We ran HSE12s on CoAl3 [P63/mmc] (+0.75% [0001] uniaxial strain) and found that its mean atomic volume is 13.6 A^3/atom.
When Cu12Zn3Sn [P4/mmm] (at 16 GPa) is calculated with r2SCAN, the mean atomic volume is 11.4 A^3/atom.
We ran PBEsol on CoNi5 [P-62m] ((0001) in-plane biaxial strain of +2%) and found that its mean atomic volume is 10.7 A^3/atom.
We ran SevenNet-0 (machine-learned potential) on Zn2GeVP4 [I-4] and found that its mean atomic volume is 20.5 A^3/atom.
When MgAu2Ga [Fm-3m] ((001) in-plane biaxial strain of +1.6%) is calculated with r2SCAN, the mean atomic volume is 16.9 A^3/atom. As measured, unstrained MgAu2Ga (P63/mmc) has a volume of 17.91 Å³/atom (297 K, diffraction).
We ran r2SCAN on In4GaAlSb6 [Cm] and found that its mean atomic volume is 33.1 A^3/atom.
When Ca2CuAgNiO2S2 [I-4m2] is calculated with PET-OMat-S (machine-learned potential), the mean atomic volume is 15.3 A^3/atom.
We ran SOGGA on V2Ru3Ir3 [R-3m] and found that its mean atomic volume is 13.3 A^3/atom.
When MnCo3Pt2Ni2 [P-4m2] (under 8 GPa) is calculated with HSE06, the mean atomic volume is 12.4 A^3/atom.
We ran PBEsol on MgNi4Ga3 [R-3m] (under 2 GPa) and found that its mean atomic volume is 12.0 A^3/atom.
We ran MACE-MPA-0 (machine-learned potential) on Ba2Mo2NO5 [P4/mmm] and found that its mean atomic volume is 14.2 A^3/atom.
When Mn2CoPt2Cu3 [Amm2] is calculated with PBEsol, the mean atomic volume is 12.6 A^3/atom.
When Ga2B5As2Sb5 [R3m] is calculated with PET-OMat-S (machine-learned potential), the mean atomic volume is 19.7 A^3/atom.
When Ni4AuIn [C2/m] (under 7.5 GPa) is calculated with CHGNet 0.3.0 (machine-learned potential), the mean atomic volume is 13.0 A^3/atom.
When Zn6SSe2Te3 [Aem2] is calculated with r2SCAN, the mean atomic volume is 25.0 A^3/atom.
We ran WC on NiAuIn [Imma] (+1.6% uniaxial strain along [010]) and found that its mean atomic volume is 18.2 A^3/atom.
When TaNb2MoW12 [Fmmm] is calculated with PBEsol, the mean atomic volume is 15.9 A^3/atom.
When Rh3Cu2 [R-3m] is calculated with r2SCAN, the mean atomic volume is 13.0 A^3/atom.
When Ag12In3Au [Im-3m] is calculated with PBEsol, the mean atomic volume is 17.4 A^3/atom.
We ran PBEsol on Sc2Ir3In2 [R3m] and found that its mean atomic volume is 18.2 A^3/atom.
When Rb2MoWCl12 [R-3m] is calculated with r2SCAN, the mean atomic volume is 28.1 A^3/atom.
We ran PBEsol on Cd2HgZnS4 [Cm] and found that its mean atomic volume is 23.5 A^3/atom.
We ran r2SCAN+SOC on Pd3Cu3Ga2 [Pmmm] and found that its mean atomic volume is 13.4 A^3/atom.
We ran vdW-DF2 on CrPt5 [P4/mmm] ((001) in-plane biaxial strain of -1%) (remark: doubtful) and found that its mean atomic volume is 16.4 A^3/atom.
We ran rVV10 on SnHfMoS6 [P3m1] (at 6 GPa) and found that its mean atomic volume is 19.4 A^3/atom.
When C5H9NO6S [P-1] (+3% [001] uniaxial strain) is calculated with HSE06+D3, the mean atomic volume is 9.9 A^3/atom. Experiment gives unstrained C5H9NO6S (P-1) a volume of 10.08 Å³/atom (295 K, diffraction).
When Nb5Ge [P-62m] is calculated with PBEsol, the mean atomic volume is 17.3 A^3/atom.
When orthorhombic ZnGeN2 [Pna21] (+2% uniaxial strain along [001]) is calculated with r2SCAN, the mean atomic volume is 11.5 A^3/atom. As measured, unstrained ZnGeN2 (Pna21) has a volume of 11.40 Å³/atom (diffraction).
We ran PET-OMat-S (machine-learned potential) on LuPdAl [Pnma] and found that its mean atomic volume is 19.2 A^3/atom.
When WCo4 [I4/m] is calculated with r2SCAN+rVV10, the mean atomic volume is 11.4 A^3/atom.
When WTa2Al8 [C2/m] is calculated with r2SCAN, the mean atomic volume is 15.5 A^3/atom.
When MgBi2O6 [P42/mnm] ((001) in-plane biaxial strain of +2%) is calculated with r2SCAN, the mean atomic volume is 13.1 A^3/atom.